HSE06 hybrid DFT run on ordered In0.5Ga0.5N (space group P-4m2) finished: calculated direct band gap = 1.17 eV, bandgap calculated with spin–orbit coupling (SOC) = 1.16 eV; vs lab value: In0.5Ga0.5N (alloy, wurtzite, P63mc): band gap 1.75 eV (film, 295 K, optical absorption)
r2SCAN+rVV10 run on In2TlF7 (space group C2/m) finished: magnetic moment per atom = 0.00 μ_B/atom
r2SCAN+rVV10 run on ordered SrTe0.4S0.6 (space group R-3m) finished: formation energy per atom = -2.27 eV/atom
r2SCAN meta-GGA run on Ca2Rb3SbO6 (space group C2/m) finished: formation energy per atom = -2.20 eV/atom
r2SCAN meta-GGA run on WMoTeSe3 (space group P3m1), (01-13) surface (remark: may be polar) finished: γ_surf = 0.76 J/m²
r2SCAN meta-GGA run on PdNiY3 (space group R-3) finished: crystallographic density D_x = 6.09 g cm⁻³, energy above the convex hull of competing phases = 28 meV per atom, cohesive energy (E_coh) = 4.72 eV/atom, density of states at the Fermi level = 1.05 per eV per atom
r2SCAN meta-GGA run on Ti3O (space group P6/mmm) finished: magnetic moment per atom = 0.00 μ_B/atom
r2SCAN+rVV10, against HSE06's band edges run on GeBr2 (space group Pnma), H_i center finished: donor ionization energy = 1.05 eV, defect acceptor level above the valence band edge = 0.87 eV, energy separation between the deepest defect level and the nearest band edge = 0.87 eV
r2SCAN meta-GGA run on BiBeO5P (space group P31) finished: magnetic moment per atom = 0.00 μ_B/atom
HSE06 hybrid DFT run on defect chalcopyrite Ga2HgS4 finished: calculated direct band gap = 2.70 eV, bandgap calculated with spin–orbit coupling (SOC) = 2.68 eV; vs lab value: smallest direct gap 2.84 eV, band gap 2.79 eV (thiogallate, 300 K, indirect, optical)
r2SCAN meta-GGA run on Cu2SrGeSe4 (space group Ama2) finished: formation energy per atom = -0.81 eV/atom
r2SCANh run on ordered Hg0.25Zn0.75Be2Se3 (space group Cm) finished: cell volume per atom = 19.4 Å³/atom
r2SCAN meta-GGA run on Ba2IrO4 (space group I4/mmm), (001) surface finished: γ_surf = 0.42 J/m²
r2SCAN meta-GGA run on MnSi (space group Pnma), (010) surface finished: vacuum work function = 4.06 eV
r2SCAN+rVV10 run on Nb6Ba7O21 (space group R-3m) finished: formation energy per atom = -3.25 eV/atom
r2SCAN meta-GGA run on Ta26CsS4 (space group P4/mmm) finished: K_0 = 107 GPa
r2SCAN meta-GGA run on Co2V3B4 (space group Immm) finished: formation energy per atom = -0.63 eV/atom
r2SCAN meta-GGA run on La2Rh2In (space group P4/mbm) finished: K_0 = 85 GPa
r2SCAN meta-GGA run on IrCa6 (space group R-3) (remark: the magnetic order is undecided) finished: magnetic moment per atom = 0.04 μ_B/atom
r2SCAN+rVV10 run on Al2BaTe4 (space group I422) finished: magnetic moment per atom = 0.00 μ_B/atom
r2SCAN+rVV10 run on Al6LiSb6I (space group Pmn21) finished: formation energy per atom = -0.36 eV/atom
r2SCAN+rVV10 run on GdCuHg7Cd3Te4Se8 (space group P1), (1-10) surface finished: γ_surf = 0.29 J/m²
DD-r2SCANH with spin-orbit coupling run on AlBaLiTe3 (space group Cmcm) finished: lowest direct band-to-band transition energy minus band gap in DD-r2SCANH = 0.05 eV
r2SCAN with independent particles and HSE06's gap run on ordered LiBaMgAlGe0.5Si0.5N4 (space group P-4), gap: HSE06, wavelength: 589, thickness: 500 finished: polarization anisotropy of the absorption onset = 0.16 eV, absorption coefficient at 589 nm = 0.00 per μm, photovoltaic efficiency limit for an absorber thickness of 500 nm = 0.3 %, ε_∞ (IPA) = 4.66, Abbe number = 24.6